DFT results

## InAl₂Sb₃ (P3m1), -0.5% uniaxial strain along [0001]
WC results
calculated Eg: 0.66 eV

## zirconium disulfide (Pca2₁)
DFT-PBE results
calculated Eg: 0.98 eV
measured: ZrS2 (phase not stated): band gap = 1.68 eV (single crystal, 298 K, indirect, E perpendicular to c, optical transmission)

## Ni₃Cu₃Sn₂ (Pm), -3% biaxial strain in the (001) plane
DFT-PBEsol results
calculated Eg: 0.00 eV

## Ga₄TeSe₂S (P3m1)
GW (G₀W₀@PBEsol) results
calculated Eg: 1.29 eV

## Sn₂GeSi (P4̄m2), -0.5% uniaxial strain along [110]
DFT-PBEsol results
calculated Eg: 0.00 eV

## perovskite potassium magnesium fluoride
GW (G₀W₀@LDA) results
calculated Eg: 11.65 eV

## Cu2ZnSnO4 (P-3m1), -1% biaxial strain in the (0001) plane
DFT-PBEsol results
calculated Eg: 0.00 eV

## In4Ga4SSe7 (P3m1), -1.5% biaxial strain in the (0001) plane
PBE+D3(BJ) results
calculated Eg: 0.74 eV

## ilmenite-type magnesium metagermanate, -0.75% uniaxial strain along [11-20]
HSE06@PBE results
calculated Eg: 6.11 eV
measured: unstrained MgGeO3 (Pbca): optical gap = 5.68 eV (polycrystal, 295 K, diffuse reflectance)

## silica (Ima2), +1% biaxial strain in the (001) plane
RPBE results
calculated Eg: 5.65 eV
measured: unstrained SiO2 (phase not stated): band gap = 8.8 eV (approximate value)

## InTe (C2/m)
PBE0 results
remark: doubtful: the step to a band edge, which was taken from another method's bands, may not hold here
calculated Eg: 1.06 eV
measured: InTe (tetragonal TlSe-type, I4/mcm): band gap = 0.4 eV (77 K, scanning tunnelling spectroscopy)

## BiSb₅Se₉, atomically thin sheet, +2.4% uniaxial strain in its plane, at right angles to a shortest lattice vector
HSE06@PBE results
calculated Eg: 0.88 eV

## 2H-WTe2 (P63/mmc)
GW (G₀W₀@PBE) results
calculated Eg: 1.15 eV
measured: WTe2 (1T' monolayer, Pmn21): band gap = 0.06 eV (monolayer, film, ARPES)

## AlNO₄ (I4̄)
HSE06@PBE results
calculated Eg: 8.02 eV

## rock-salt barium sulfide (Fm3̄m)
PBE+SOC results
calculated Eg: 2.18 eV
measured: band gap = 3.78 eV (rock salt, indirect)

## TaMnNiAl (F4̄3m)
DFT-r2SCAN results
calculated Eg: 0.00 eV

## InGa₃Te₂Se₂ (P3m1)
r²SCAN+D3(BJ) results
calculated Eg: 0.28 eV

## tin monoxide (Pmn2₁), +2.4% biaxial strain in the (010) plane
HSE06@PBE results
calculated Eg: 2.17 eV
measured: unstrained SnO (P4/nmm): band gap = 0.7 eV (indirect, approximate)

## MgTaNbO₆ (P4̄2₁m), -3.6% biaxial strain in the (001) plane
PBE0@PBE results
calculated Eg: 5.29 eV

## MgZn₃O₄ (I4̄2m)
DFT-r2SCAN results
calculated Eg: 1.84 eV
measured: Mg0.25Zn0.75O (alloy, wurtzite, P63mc): band gap = 3.8 eV (film, 300 K, optical absorption)

## WMoS₂Se₂ (Cm)
GFN1-xTB (tight binding) results
calculated Eg: 1.27 eV
measured: WMoS2Se2 (alloy, P63/mmc): optical gap = 1.74 eV (nanostructure, UV-Vis absorbance)

## InAlO₃ (P6₃/mmc), on the lattice of InGaO3
DFT-HSE06 results
calculated Eg: 3.24 eV

## PtSn₄ (P4/nbm)
DFT-PBE results
calculated Eg: 0.00 eV
measured: PtSn4 (orthorhombic PtSn4 type, Ccce): band gap = 0 eV (metallic, no gap)

## BaCa₂S₃ (P3̄m1)
PBE0@PBE results
calculated Eg: 3.69 eV

## Hf₃SnO₈ (P4/mmm)
HSE06@PBE results
calculated Eg: 3.10 eV

## Ba₄CaO₅ (I4/mmm), -0.8% biaxial strain in the (100) plane
DFT-PBE results
calculated Eg: 2.09 eV

## Ba2SnTiO6 (Fm-3m)
DFT-PBE results
calculated Eg: 2.82 eV

## LiNbO3-type zinc metastannate (R3c)
HSE06@PBE results
calculated Eg: 3.06 eV
measured: band gap = 3.4 eV

## Sn5GePb4 (Imm2)
PBE+D3 results
calculated Eg: 0.00 eV

## cubic BaZrO3 (Pm-3m), -2.4% uniaxial strain along [110], other dimensions held
HSE06@PBE results
calculated Eg: 4.96 eV
measured: unstrained BaZrO3 (Pm-3m): band gap = 4.93 eV (powder, diffuse reflectance)

## Ge₃Si₃N₈ (P6̄)
HSE06@PBE results
calculated Eg: 4.61 eV

## Hf₂Mo₃N₅ (I4/mmm)
DFT (LDA) results
calculated Eg: 0.00 eV